First-principles data

Formula & Symmetry & System & Method & Volume [Å³ per atom] & observed \\
\hline
monoclinic Cu$_{10}$InSn & C2/m, no. 12 & -1.6% (010) biaxial strain & r2SCAN & 12.9 & - \\
orthorhombic ZrTiPdPtSi$_{2}$ & I2$_{1}$2$_{1}$2$_{1}$, no. 24 & - & r2SCAN+D3(BJ) & 17.6 & - \\
tetragonal AgAlSiSe$_{4}$ & I$\bar{4}$, no. 82 & - & PBEsol & 23.7 & - \\
Rb2CaMgF6 & Fm-3m & - & SevenNet-0+D3(BJ) (machine-learned potential) & 15.6 & - \\
monoclinic SnPtO$_{4}$ & P2/m, no. 10 & - & AM05 & 11.5 & - \\
tetragonal CaPt$_{2}$GaSi & I4mm, no. 107 & - & r2SCAN & 17.9 & - \\
wurtzite zinc oxide & - & - & r2SCAN-L & 12.0 & volume = 11.90 Å³/atom (293 K, diffraction) \\
LaTi2CoIr & Cmcm & - & optPBE-vdW & 19.1 & - \\
LuZnGa3 & I4mm & - & PBEsol & 17.7 & - \\
anti-CdI2-type dititanium oxide & P$\bar{3}$m1, no. 164 & - & LDA & 11.6 & - \\
monoclinic ordered Mg$_{0.5}$Zn$_{0.5}$SnSe$_{1.5}$Te$_{0.5}$ & Cm, no. 8 & - & LDA & 25.5 & - \\
rhombohedral GaAl$_{2}$BN$_{4}$ & R3m, no. 160 & - & PET-OMat-S (machine-learned potential) & 9.8 & - \\
tetragonal BaIn$_{2}$Ga$_{2}$ & I4/mmm, no. 139 & +1.2% (110) biaxial strain & PET-MAD-S 1.6 (machine-learned potential) & 26.3 & - \\
ZrNi2Cu3 & P6/mmm & - & HSE06 & 13.3 & - \\
orthorhombic Al$_{2}$NP & Pmn2$_{1}$, no. 31 & +3% (001) biaxial strain & TPSS & 15.4 & - \\
rhombohedral GeSi$_{6}$C & R3m, no. 160 & +1.6% axial strain in the [1$\bar{1}$00] direction & PET-OMat-S (machine-learned potential) & 18.5 & - \\